Computed values

cubic perovskite CdCsBr3 (Pm-3m, cubic) / HSE06 hybrid DFT / computed Eg: 1.9 eV; vs experimental value: CdCsBr3 (P63/mmc): optical gap 4.1 eV (experimental value quoted from earlier work)
monoclinic NbTaS5 (Pm, monoclinic) / HSE06 hybrid DFT / computed Eg: 0.0 eV
rhombohedral CsBrF6 (R-3, rhombohedral) / PBE0@PBE / computed Eg: 6.1 eV
tetragonal InSc4YN6 (P4mm, tetragonal) / PBE0 / computed Eg: 1.8 eV